Calculated properties

Q: What does DD-r2SCANH with spin-orbit coupling give for Cs2Pb2O3 in R-3m?
A: The calculated bandgap energy is 2.20 eV.

Task: estimate the r2SCAN+rVV10 result for Sr3SnN in Pm-3m.
Answer: volumetric mass density 4.64 g/cc, E_hull (compound itself excluded from the hull) 10 meV per atom, cohesive energy of the solid 3.64 eV atom⁻¹ and density of states at the Fermi energy 0.76 per eV per atom

Task: estimate the r2SCAN with independent particles and HSE06's gap, at long wavelengths result for K2Hg3Sn2F12 in C2/m (gap: HSE06, wavelength: 589, thickness: 500).
Answer: n(0) (IPA) 1.79 and static birefringence Δn (IPA) 0.410

Task: estimate the r²SCAN result for Sn8P7S in Fm-3m.
Answer: ΔEf -0.04 eV atom⁻¹

Task: estimate the r²SCAN result for YPd2Be2 in I4/mmm.
Answer: net magnetization 0.00 μB per atom

Q: What does r2SCAN, from the optical spectrum give for LuPtP in P-6m2?
A: The free-carrier plasma energy is 4.63 eV.

Task: estimate the a learned potential, quasi-harmonic to first order, on a structure that the potential relaxed and DFT didn't result for HoTlIn6 in P4/mmm.
Answer: orientationally averaged coefficient of linear thermal expansion α at room temperature from a machine-learned interatomic potential 23.8 ppm/°C, mean Grüneisen constant at room temperature using a machine-learned force field 2.16, MLIP-predicted isochoric thermal pressure coefficient at room temperature 3.52 MPa/K, linear thermal expansion coefficient along the a axis at room temperature from a machine-learning potential 28.9 ppm/°C, MLIP-predicted axial thermal expansion coefficient αb at room temperature 28.9 ppm/°C and linear thermal expansion coefficient αc at room temperature calculated with a machine learning interatomic potential 13.6 ppm/°C

Q: What does PET-OMAD, Reuss's bound at 300 K (on a structure that the potential relaxed and DFT didn't) give for Ti2WRe in Fm-3m?
A: The bulk modulus in the Reuss approximation at room temperature computed with a machine-learned force field is 193 GPa.

Task: estimate the r²SCAN result for manganese gallium nitride (Mn3GaN) in Pm-3m.
Answer: √⟨v_F²⟩ 4.29 10⁵ m/s

Task: estimate the r2SCAN+rVV10 result for KMnSb in Cmcm (remark: or more).
Answer: highest hole effective mass in any crystal direction 50 m_e

Task: estimate the HSE result for KLa2CuS4 in Cmcm.
Answer: calculated minimum direct band gap 2.08 eV

Task: estimate the HSE result for lead(II) metavanadate (PbV2O6) in R3m.
Answer: calculated minimum direct band gap 3.17 eV
When PbV2O6 (Pnma) is measured, the band gap is 2.6 eV.

Q: What does r²SCAN give for ThAu2Be2 in I4/mmm?
A: The net magnetization is 0.00 μB per atom.

Q: What does HSE give for thallous borohydride (TlBH4) in P63mc?
A: The calculated minimum direct band gap is 4.31 eV.

Q: What does r²SCAN give for ThHg6 in P4/mmm?
A: The planar-surface αs is 33 %, the localized surface plasmon resonance quality factor −ε1/ε2 at 250 nm is 0.74, the optical reflectance for 250 nm light is 52 %, the luminous transmittance in daylight (10 nm film) is 35 %, the reflectance contrast between polarisations at 250 nm is 8 points and the middle principal plasma frequency normalised by the highest is 0.85.

Task: estimate the r²SCAN result for Rb3(CN)2Br in P-3m1.
Answer: volumetric mass density 2.64 g/cc, E_hull (compound itself excluded from the hull) 86 meV per atom and cohesive energy of the solid 4.31 eV atom⁻¹

Task: estimate the r2SCAN+rVV10 result for SiSbH in Cmc21.
Answer: highest hole effective mass in any crystal direction 0.84 m_e, valence-band DOS effective mass 1.51 m_e, separation ΔE between the top valence band and the next lower band at the hole band edge 0.39 eV and minimum splitting between the top two valence bands near the VBM 0.00 eV

Q: What does r2SCAN+rVV10 give for 1T-hafnium(IV) sulfide in P-3m1?
A: The calculated bandgap energy is 1.33 eV.
As measured, it has a band gap of 1.96 eV (n-type).

Task: estimate the r²SCAN result for Fe6CN2 in C2/m.
Answer: volume per atom 10.0 A^3/atom

Task: estimate the r²SCAN result for cadmium carbodiimide (CdCN2) in R-3m.
Answer: electronic contribution to the dielectric constant from r2SCAN 4.16

Q: What does r²SCAN give for Na2AlBS4 in I-4?
A: The calculated minimum direct band gap is 4.28 eV.

Task: estimate the GGA-PBEsol result for MgPdF6 in R-3.
Answer: net magnetization 0.00 μB per atom

Task: estimate the r²SCAN result for diniobium pentoxide (Nb2O5) in Imm2 (no spin).
Answer: ΔEf -2.80 eV atom⁻¹
As measured, Nb2O5 (phase not stated) has a formation enthalpy of -455.2 kcal/mol (298 K, combustion calorimetry).

Task: estimate the an optimally tuned hybrid (PBE-based) result for Na2Pb2O3 in I213.
Answer: optimally tuned αSR 21.9 % and spread Ω of the Wannier function used in the optimal tuning 5.44 Å²